| Crystal | Symmetry | Case | measured | Functional | Remark | Result |
|---|---|---|---|---|---|---|
| theta-MnN | I4/mmm | +0.8% biaxial strain in the (001) plane | unstrained MnN (theta-MnN, tetragonally distorted NaCl type, I4/mmm): ordered moment = 3.3 μB (for Mn, 300 K, neutron powder diffraction) | optPBE-vdW | - | electronic density of states near the Fermi level (within about 0.4 eV) 0.481 states/eV per atom; maximum local spin moment 3.121 μB; E_strained − E_unstrained 1.858 meV/atom; average in-plane stress (tensile positive) 3.444 GPa |
| TaCo3Al2 | P4/mmm | - | - | DFT-HSE06 | - | electronic density of states near the Fermi level (within about 0.4 eV) 0.336 states/eV per atom; maximum zone-centre phonon frequency ω_max of the modelled cell 414.3 cm-1 |
| CrAu4 intermetallic | C2/m | - | CrAu4 (Au4X structure, I4/m): ordered moment = 3.2 μB (for Cr, literature magnetic measurement) | MS-PBEl | - | electronic density of states near the Fermi level (within about 0.4 eV) 0.417 states/eV per atom; maximum local spin moment 3.712 μB |
| tin lead sulfide (SnPb3S8) | P422 | - | - | SOGGA | - | electronic density of states near the Fermi level (within about 0.4 eV) 0.058 states/eV per atom |
| Hf2Ti2Al3 | P6/mmm | - | - | DFT-PBEsol | - | electronic density of states near the Fermi level (within about 0.4 eV) 0.599 states/eV per atom; isotropic shear modulus μ (Hill approximation) 92.45 GPa; isotropic Young's modulus in the Voigt–Reuss–Hill (VRH) scheme 221.6 GPa; stiffness matrix element C11 246.1 GPa; stiffness matrix element C12 52.60 GPa; stiffness matrix element C13 67.46 GPa |
| hafnium zirconium indium nitride (HfZr5In3N3) | Cm | - | - | r²SCAN+rVV10+SOC | - | electronic density of states near the Fermi level (within about 0.4 eV) 0.388 states/eV per atom |
| HfScAu8Zn2 intermetallic | P-1 | at 3 gigapascals | - | DFT-PBEsol | - | electronic density of states near the Fermi level (within about 0.4 eV) 0.331 states/eV per atom |
| Sc2NO | C2/m | - | - | DFT-PBEsol | - | electronic density of states near the Fermi level (within about 0.4 eV) 0.270 states/eV per atom |
| V6Mo3TiCr2 intermetallic | Immm | - | - | r²SCAN+rVV10 | - | electronic density of states near the Fermi level (within about 0.4 eV) 1.106 states/eV per atom; mixing enthalpy with respect to Fm-3m V2MoCr and Fm-3m V2MoTi 4.424 meV/atom |
| CoPtNi4 intermetallic | P2/m | - | - | r²SCAN+rVV10 | - | electronic density of states near the Fermi level (within about 0.4 eV) 0.988 states/eV per atom; electron spin polarization in an energy window around EF -72.11 %; maximum local spin moment 2.055 μB |
| niobium titanium tin sulfide (Nb2TiSnS8) | P-1 | +3% strain along the [001] axis, no transverse cell relaxation | - | DFT-r2SCAN | - | electronic density of states near the Fermi level (within about 0.4 eV) 0.412 states/eV per atom |
| TaTiHf3NbSi4 | Pm | - | - | r²SCAN+D3(BJ) | - | electronic density of states near the Fermi level (within about 0.4 eV) 0.474 states/eV per atom; mixing enthalpy with respect to P4/m TaTiNb4Si4 and P4/m TaTiHf4Si4 -2.417 meV/atom |
| tin germanide (SnGe3) | Pmn2_1 | - | - | vdW-DF3-opt2 | - | electronic density of states near the Fermi level (within about 0.4 eV) 0.096 states/eV per atom |
| Hg5MnSe2Te4 | P3m1 | - | - | DFT-HSE06 | not the ground state | electronic density of states near the Fermi level (within about 0.4 eV) 0.051 states/eV per atom; electron spin polarization in an energy window around EF 32.55 %; maximum local spin moment 4.640 μB |
| Al3N2P | P3m1 | - | - | vdW-DF3-opt2 | - | electronic density of states near the Fermi level (within about 0.4 eV) 0.057 states/eV per atom |
| W3HfSe4Te4 | Pmm2 | - | - | r²SCAN+rVV10 | - | electronic density of states near the Fermi level (within about 0.4 eV) 0.305 states/eV per atom |